Q: What does DFT-PBEsol give for BaHfSb2O8 in C2/m?
A: The volume per atom is 16.9 Å³ per atom.

Task: estimate the r²SCAN+rVV10 result for Zn$_{4}$HgS$_{2}$Se$_{3}$ in R3m, rhombohedral.
Answer: m$_{e}$* 0.13 m0

Q: What does CHGNet 0.3.0+D3(BJ) (machine-learned potential) give for SrAl4O7 in C2/c (+2% biaxial strain in the (001) plane)?
A: The volume per atom is 13.5 Å³ per atom.
Measurements on unstrained SrAl4O7 (C2/c) find a volume of 13.03 Å³/atom (diffraction).

Task: estimate the DFT (r2SCAN) result for Cd$_{2}$Pt$_{3}$ in C2/m, monoclinic.
Answer: volume per atom 16.7 Å³ per atom

Task: estimate the PBEsol+D3(BJ) result for Si$_{3}$As$_{4}$ in Fd$\bar{3}$m, cubic.
Answer: ΔH$_{f}$ 0.11 eV per atom

Q: What does HISS give for CdNi$_{6}$Nb in P4/mmm, tetragonal?
A: The computed E$_{g}$ is 0.00 eV.

Q: What does LDA+U give for CrPbF$_{6}$ in R$\bar{3}$, rhombohedral?
A: The net spin moment is 0.25 μB per atom.

Q: What does hybrid DFT (HSE06) give for VTa$_{4}$CN$_{4}$ in P3m1, trigonal?
A: The electronic density of states near the Fermi level (within about 0.2 eV) is 0.197 states/eV per atom.

Q: What does hybrid DFT (HSE06) give for GaIn$_{2}$Sc$_{3}$N$_{6}$ in P3m1, trigonal (shear strain of +1.12% between the [1$\bar{1}$00] and [0001] directions)?
A: The computed E$_{g}$ is 2.29 eV.

Q: What does HSEsol give for NaNCO in Cmcm, orthorhombic?
A: The computed E$_{g}$ is 6.09 eV.

Task: estimate the DFT (LDA) result for AgAuCdGeTe4 in I-4.
Answer: ΔH$_{f}$ -0.09 eV per atom

Task: estimate the HSE03 result for Mn2Rh2BiSb in P-4m2.
Answer: computed E$_{g}$ 0.00 eV